Simulation summary

Calculations on a free-standing 2D crystal of platinic oxide (PtO2) with HSE06@PBE yield a computed VBM–CBM gap of 3.22 eV. With GGA-PBE, we obtain for Ta2SnSiC4 (P3m1) (3 + 3 superlattice) a N(E) within ~0.4 eV of EF of 0.319 states/eV per atom. With HSE06@PBE, we obtain for a free-standing 2D crystal of SnBiSbTe4 (two monolayers stacked with a 180° twist, tellurium above antimony) an E_vac − E_VBM of 4.88 eV. Calculations on InSn (P3m1) (4/4 SL) with MACE-MPA-0 (machine-learned potential) yield a volume of 27.5 Å³ per atom. With r²SCAN, we obtain for NaAgSe (P4/mmm) (2/2 SL) a volumetric mass density of 4.948 g/cm^3, a mean NN distance of 2.829 Å, an a of 4.671 Å, a c lattice constant of 12.91 Å, an average distance from Na to its 4 nearest neighbors of 2.892 Å and an average distance from Ag to its 4 nearest neighbors of 2.788 Å. With PET-OMAD-S (machine-learned potential), we obtain for Ga4P3N (Amm2) a volume of 17.7 Å³ per atom. Calculations on AlBNP (P-6m2) with PBE+D3(BJ) yield a volumetric mass density of 2.443 g/cm^3, a mean NN distance of 1.823 Å, an a of 3.158 Å, a c lattice constant of 6.513 Å and an average distance from P to its 3 nearest neighbors of 1.823 Å. With PBE+D3(BJ), we obtain for a free-standing 2D crystal of Cd2AsBr (two monolayers stacked with a 180° twist, cadmium above bromine) an a of 4.465 Å, a mean NN distance of 2.643 Å, an out-of-plane distance between the outermost atoms of 10.98 Å and an interlayer separation d (center to center) of 7.123 Å. Calculations on Mo4S2Se5Te (P3m1) with PBE+D3(BJ) yield a volume of 19.5 Å³ per atom. Calculations on CuPt (P4/mmm) (3/3 SL) with GGA-PBE yield a N(E) within ~0.4 eV of EF of 0.773 states/eV per atom, a directionally averaged bare plasma frequency of 6.265 eV, an intraband plasma frequency ωp (E ∥ ab) of 6.821 eV, a Drude plasma frequency for light polarized along c of 4.969 eV, an orientation-averaged ρλ product of 7.271 10⁻¹⁶ Ω m² and a basal-plane ρλ of 6.052 10⁻¹⁶ Ω m². With GGA-PBEsol, we obtain for Zr4H7O (P-43m) (remark: doubtful) a N(E) within ~0.4 eV of EF of 0.296 states/eV per atom. With PBE+D3(BJ), we obtain for a sheet of TaSTe (two layers, parallel, S over S) an a of 3.483 Å, a mean NN distance of 2.577 Å, an out-of-plane distance between the outermost atoms of 9.636 Å and an interlayer separation d (center to center) of 6.259 Å. With LDA, we obtain for a free-standing 2D crystal of MoSeTe (two monolayers stacked with a 180° twist, tellurium above molybdenum) an interlayer binding energy Eb of the two sheets of 0.263 J m⁻². Calculations on aluminium antimonide (AlSb) with PET-MAD-S 1.6 (machine-learned potential) yield a bulk elastic modulus of 51 GPa. Measurements on it find a bulk modulus of 59.2 GPa (298 K, adiabatic). Calculations on CsCl-type RbBr (Pm-3m) with GGA-PBE yield a volume of 37.0 Å³ per atom. As measured, RbBr (Fm-3m) has a volume of 40.65 Å³/atom (diffraction). With PET-MAD-S 1.6 (machine-learned potential), we obtain for HfZrTi2N2 (Pm) (1/1 SL) a volume of 13.9 Å³ per atom. Calculations on In3AlAs2P2 (Cm) (2/2 SL) with GGA-PBEsol yield a computed VBM–CBM gap of 0.51 eV. Calculations on MgZnSn2Se4 (Pm) (2/2 SL) with HSE06@PBE yield a computed VBM–CBM gap of 0.91 eV. Calculations on strontium manganese trioxide (SrMnO3) (P63/mmc) with PBE+U yield a largest local magnetic moment (spin contribution) of 2.995 μB. When SrMnO3 (Pm-3m) is measured, the ordered moment is 2.6 μB (for Mn, 77 K, neutron diffraction). Calculations on YGaSc4N6 (P2/m) (1/1 SL) with MACE-MPA-0 (machine-learned potential) yield a volume of 11.8 Å³ per atom. Calculations on hexagonal GaInO3 (P63/mmc) with GGA-PBEsol yield an electron band mass of 0.19 m0. Calculations on IrCu3 (R-3m) with GGA-PBE yield a volumetric mass density of 12.38 g/cm^3, a mean NN distance of 2.576 Å, an a of 2.649 Å, a c lattice constant of 25.36 Å and an average distance from Cu to its 12 nearest neighbors of 2.619 Å. With LDA+SOC, we obtain for WMoP2As2 (Cm) a computed VBM–CBM gap of 0.00 eV. With PBE+D3(BJ), we obtain for a free-standing 2D crystal of WSeTe (bilayer, parallel stacking, Se above a hollow site) (remark: doubtful) an electron affinity χ of 3.17 eV.